When Cs2SiSb2 (C2/c) is calculated with r2SCAN+rVV10, the volume is 40.9 Å³ per atom.
When Sc2Hf3Co3Cu2Sn2Sb3 (R3m) is calculated with r²SCAN, the volume is 18.8 Å³ per atom.
When Cl8 Na7 Tl1 (Fm-3m) is calculated with r2SCAN+rVV10, the volume is 23.2 Å³ per atom.
We ran r2SCAN+rVV10 on ordered PdTe1.5S0.5 (P-3m1) and found that its volume is 22.6 Å³ per atom.
When As1 In1 O4 (Cmcm) is calculated with r2SCAN+rVV10, the volume is 12.8 Å³ per atom.
When As4 Ga6 O15 (P63mc) is calculated with r²SCAN, the volume is 13.0 Å³ per atom.
We ran r2SCAN+rVV10 on F1 N1 Zr1 (R-3m) and found that its volume is 11.7 Å³ per atom.
When B4 C1 Mo1 Ti2 (R3m) is calculated with r²SCAN, the volume is 8.9 Å³ per atom.
In the lab, NbSi2 (P6222) shows a volume of 14.60 Å³/atom (diffraction). When C54 NbSi2 is calculated with r²SCAN, the volume is 14.7 Å³ per atom.
When C6 Ta3 Y1 Zr2 (C2/m) is calculated with r²SCAN, the volume is 12.3 Å³ per atom.
We ran r²SCAN on Ge1 Nb2 O10 Rb2 Sr2 (P4/mmm) and found that its volume is 13.9 Å³ per atom.
We ran r2SCAN+rVV10 on Cd28 Li3 Se32 V1 (P-42m) and found that its volume is 27.8 Å³ per atom.
We ran r²SCAN on ordered LiSrGa0.75Al0.25N2 (P1) and found that its volume is 13.0 Å³ per atom.
When Mg32CrV7O40 (P4/m) is calculated with r2SCAN+U, the volume is 9.5 Å³ per atom.
When Ba11As4Se5 (P1) is calculated with r²SCAN, the volume is 36.3 Å³ per atom.
When Ba12Pd23B (P3m1) is calculated with r²SCAN, the volume is 21.8 Å³ per atom.
When Ca4 N4 Re1 (P-1) is calculated with r²SCAN, the volume is 15.3 Å³ per atom.
We ran r2SCAN+rVV10 on Na1 P1 Sn1 (P-3m1) and found that its volume is 25.2 Å³ per atom.
We ran r²SCAN on ordered Cd0.5Zn0.5P2 (P41) and found that its volume is 21.4 Å³ per atom.
We ran r²SCAN on Ga1 Mn5 (Cmmm) and found that its volume is 14.7 Å³ per atom.
When Li1 Mg1 O4 Sb1 (I-42d) is calculated with r²SCAN, the volume is 11.1 Å³ per atom.
We ran r²SCAN on H1 Mg8 N6 Na2 P8 Rb1 Th6 (I4/mmm) and found that its volume is 19.9 Å³ per atom.
When ordered Rb0.25K0.75CuTe (P-3m1) is calculated with r²SCAN, the volume is 29.2 Å³ per atom.
We ran r²SCAN on C8 In1 Nb16 Pb1 Si6 (P-6) and found that its volume is 14.5 Å³ per atom.
When NH4AgAl2(NH3)F8 (P1) is calculated with r²SCAN, the volume is 9.7 Å³ per atom.
We ran r2SCAN+rVV10 on Cs1 Cu1 Po3 Th1 (P21/m) and found that its volume is 39.5 Å³ per atom.
When WMo2Al (Fm-3m) is calculated with r²SCAN, the volume is 15.4 Å³ per atom.
When Al1 La1 N2 (Pna21) is calculated with r²SCAN, the volume is 15.0 Å³ per atom.
We ran HSE06 on Fe1 Ga1 La2 O6 (P21/c) and found that its volume is 12.0 Å³ per atom.
In experiments on BeO (P63mc), the volume is 6.90 Å³/atom (diffraction). We ran r²SCAN on alpha-BeO and found that its volume is 6.8 Å³ per atom.
When Mg1 O6 Sr1 Ta1 Y1 (P-1) is calculated with r²SCAN, the volume is 12.2 Å³ per atom.
When Th2Sc2SnSiC (C2/m) is calculated with r²SCAN, the volume is 22.9 Å³ per atom.